tetragonal Al4MnCu (#123), using the Ti4MnCu cell parameters; optB86b-vdW; calculated band gap: 0.00 eV
orthorhombic W2CoAg (#25), under 4 GPa pressure; mTASK; calculated band gap: 0.00 eV
orthorhombic BaIrO2 (#63); PBEsol; calculated band gap: 0.00 eV
brookite (titanium(IV) oxide), -0.75% uniaxial strain parallel to [100]; B3PW91; calculated band gap: 4.07 eV [measured: unstrained TiO2 (brookite, Pbca): band gap 3.2 eV]
trigonal In3NP2 (#156), (0001)-plane biaxial strain: +1.6%; HSE06; calculated band gap: 0.00 eV
SrAl2O4 (P21), -1.5% biaxial strain in the (010) plane; HSE06; calculated band gap: 6.04 eV [measured: unstrained SrAl2O4 (P21): band gap 6.5 eV]
CO2 (Cmce), at 1 GPa; LDA; calculated band gap: 5.97 eV
orthorhombic Na2TaNbO6 (#44); HSE06; calculated band gap: 3.61 eV
Rb2LiRhF6 (Fm-3m); r²SCANh; calculated band gap: 3.75 eV
tetragonal Ga3BP4 (#121), under 6 GPa pressure; HSE06; calculated band gap: 1.81 eV
chalcopyrite CuBSe2 (I-42d), at 3 GPa; HSE06; calculated band gap: 2.33 eV
NbMoS2Se2 (R3m); rev-vdW-DF2; calculated band gap: 0.00 eV